Sr$_2$PbHfO$_6$ (space group Fm$\bar{3}$m)
functional: SevenNet-l3i5 (machine-learned potential)
modulus of rigidity (Hill average): 66.50 GPa
Young's modulus (Voigt–Reuss–Hill average): 170.9 GPa
elastic tensor component C$_{11}$: 238.6 GPa
elastic tensor component C$_{12}$: 79.07 GPa
elastic tensor component C$_{44}$: 58.89 GPa
ν$_{VRH}$: 0.285

WMoSe$_2$Te$_2$ (space group Cm), +1.2% uniaxial strain along [010]
functional: rev-vdW-DF2
maximum distance from Mo to its first-shell neighbors: 2.734 Å
mean lateral strain ε$_{lat}$: -0.259 %

GeSi$_2$O$_6$ (space group C2)
functional: GGA-PBE
average volume per atom: 14 A^3/atom

Ta3Nb3AsP5 (space group Cm)
functional: PET-MAD-S 1.6 (machine-learned potential)
frequency of the lowest Γ-point optical mode (negative values denote imaginary frequencies): 104.7 cm^-1

Co$_7$PtPd$_6$ (space group P4/mmm), at 16 GPa
functional: r²SCAN
density of states within about 0.4 eV of the Fermi energy: 0.821 states/eV per atom
spin polarisation in the vicinity of the Fermi level: -69.74 %
highest spin magnetic moment among all atomic sites: 2.041 μ_B

SiC (carborundum) (space group R$\bar{3}$m)
functional: GGA-PBEsol
modulus of rigidity (Hill average): 160.8 GPa
Young's modulus (Voigt–Reuss–Hill average): 380.1 GPa
elastic tensor component C$_{11}$: 468.4 GPa
elastic tensor component C$_{12}$: 80.34 GPa
elastic tensor component C$_{13}$: 48.03 GPa
measured: SiC (phase not stated): Young's modulus = 480 GPa (whisker); SiC (α, P63mc): shear modulus = 177 GPa (ceramic, sintered)

TiFePt$_2$Ni$_4$ (space group Pmmm)
functional: GGA-PBEsol
magnetic moment per atom: 0.6 μB/atom

delta-WN (space group P-6m2), +1.6% biaxial strain in the (0001) plane
functional: GGA-PBE
average volume per atom: 11 A^3/atom
measured: unstrained WN (P-6m2): volume = 10.23 Å³/atom (diffraction)

Rb$_2$Pd$_3$Se$_4$ (space group Fddd), +2% uniaxial strain along [010], other dimensions held
functional: PET-MAD-S 1.6 (machine-learned potential)
elastic strain energy: 1.365 meV atom⁻¹
σ (uniaxial, tension positive): 0.783 GPa

Pb$_5$S$_2$Se$_3$ (space group C2/m)
functional: r²SCAN
avg. NN distance at the Pb site (6 neighbors): 3.049 Å

PtAl$_2$ (platinum dialuminide) (space group I4/mmm)
functional: GGA-PBE
bulk elastic modulus: 146 GPa

B2 SiCo
functional: MACE-MPA-0 (machine-learned potential)
remark: doubtful: the cell is unstable against strain in DFT
bulk elastic modulus: 264 GPa
measured: SiCo (P213): bulk modulus = 207 GPa

PtNiGeSi (space group P21/m), -1.5% uniaxial strain along [010]
functional: GGA-PBEsol
density of states within about 0.2 eV of the Fermi energy: 0.358 states/eV per atom
elastic strain energy: 1.119 meV atom⁻¹
σ (uniaxial, tension positive): -1.840 GPa

ZnSnO$_3$ (zinc tin trioxide) (space group Pnma), on the lattice of CdSnO3
functional: HSE
calculated direct band gap: 2.619 eV
measured: unstrained ZnSnO3 (R-3): band gap = 3.7 eV (powder, optical absorption)

LiMnVF$_6$ (space group P321)
functional: PBE+U
E$_f$: -3.2 eV/atom

cubic titanium(IV) oxide (space group Fm$\bar{3}$m), at 7.5 GPa
functional: GGA-PBEsol
enthalpy relative to the P21/c phase: 207.7 meV atom⁻¹